DFT results

[PET-MAD-S 1.6 (machine-learned potential)] LaAuGe (space group P6̄m2, no. 187), (112̄0) surface plane, thickness t = 11.0 Å: specific surface energy = 1.2 J m⁻²
[vdW-DF-cx] CaCu₂Al, (11-20) film, thickness ≈ 10 Å, Si substituted for the outermost Al: density of states within about 0.2 eV of the Fermi energy = 0.461 states/eV per atom
[LDA] In4GaTe3Se2 (space group C2/m), neutral Ga-on-In antisite (site 1 of 2), 30-atom cell: density of states within about 0.4 eV of the Fermi energy = 0.437 states/eV per atom
[DD-RSH-CAM] SrBi₂S₄ (space group Cmcm, no. 63), arsenic dopant on a sulfur site (next to 4 Bi), 1 out of 16: net spin magnetisation per cell = 1 μB
[WC] Ga₃Al₃PSb₅ (space group Pmm2, no. 25), neutral aluminum antisite on the gallium site (site 2 of 3), 24-atom cell, chemical potentials of the pure elements (remark: doubtful: it includes the strain energy of another functional's geometry): formation enthalpy = -0.2 eV
[rev-vdW-DF2] La₂STe₂ (space group Cmc2₁, no. 36), (010) surface plane, thickness t = 8.8 Å: calculated E_g = 1.1 eV
[r²SCAN] Ti2TaNi2Al5 (space group P4/mbm), (100) surface, 4.3 Å film: work function = 4.0 eV
[HSEsol] SbS₂ (space group C2/m, no. 12), sheet, 4 layers thick: electron affinity = 3.5 eV
[WC] Sr2Ag4SbAs3 (space group P-4m2), neutral Sr vacancy, 30-atom cell: density of states within about 0.4 eV of the Fermi energy = 0.328 states/eV per atom
[r²SCAN] WMo₂Al (space group Fm3̄m, no. 225): cell length a = 6.274 Å
[LDA] ordered WS₁.₅Te₀.₅ (space group P2/m, no. 10), sheet, 3 layers thick (remark: doubtful): ionization potential = 4.6 eV
[LAK] In₅GaSb₆ (space group P2, no. 3), neutral vacant antimony site (next to 4 In), 24-atom cell, chemical potentials of the pure elements (remark: doubtful: it includes the strain energy of another functional's geometry): formation enthalpy = 2.1 eV
[PBEsol] PtPd5 (space group C2/m), (010) surface, 16.5 Å film: density of states within about 0.2 eV of the Fermi energy = 2.163 states/eV per atom
[r²SCAN] GeSi4C4Sn (space group Cm), Al substituting for Ge, 1 in 5: substitution energy E_sub = 0.1 eV
[optPBE-vdW] 2H-WS2 (space group P63/mmc): atomic volume = 19 Å³/atom; vs lab value: volume = 17.68 Å³/atom (diffraction)
[r²SCAN] BaIrGa₂ (space group P6₃/mmc, no. 194), (101̄0) surface plane, thickness t = 7.4 Å: density of states within about 0.2 eV of the Fermi energy = 0.918 states/eV per atom
[r2SCAN+SOC] Ca₄Ag₂InGa (space group R3̄m, no. 166), (112̄0) surface plane, thickness t = 5.2 Å (remark: doubtful): density of states within about 0.2 eV of the Fermi energy = 0.598 states/eV per atom
[vdW-DF3-opt1] Cs₂AgPbBr₆ (space group I4/m, no. 87): enthalpy of formation = -1.4 eV per atom
[LDA] In₆AsSb₅ (space group C2, no. 5), neutral vacant antimony site (site 2 of 5), 36-atom cell, chemical potentials of the pure elements (remark: doubtful: it includes the strain energy of another functional's geometry): formation enthalpy = 2.6 eV
[r²SCAN] GeSi11 (space group R3), Sn substituting for Ge, 1 in 4: cell length a = 6.679 Å, cell length c = 19.14 Å, average of the 4 shortest interatomic distances from the doping site = 2.541 Å, change in average atomic volume = 0.998 %
[HSE06] Ag₄SiSe₄ (space group Cm, no. 8), (010) surface plane, thickness t = 4.4 Å (remark: doubtful): work function = 5.7 eV
[r2SCAN+D3(BJ)] In₃Ga₃SeTe₅ (space group Cm, no. 8), mercury dopant on a gallium site (site 2 of 3), 1 out of 9: cell length a = 17.78 Å, b-axis length = 4.173 Å, cell length c = 10.70 Å, average of the 4 shortest interatomic distances from the doping site = 2.769 Å, change in average atomic volume = -0.368 %
[LDA] MgCu₂ (space group P6₃/mmc, no. 194), neutral vacant magnesium site, supercell of 36 atoms: density of states within about 0.4 eV of the Fermi energy = 0.366 states/eV per atom
[HSE06] Ti₃AlO (space group Cmcm, no. 63), neutral vacant titanium site (15-fold site), supercell of 30 atoms: density of states within about 0.4 eV of the Fermi energy = 0.423 states/eV per atom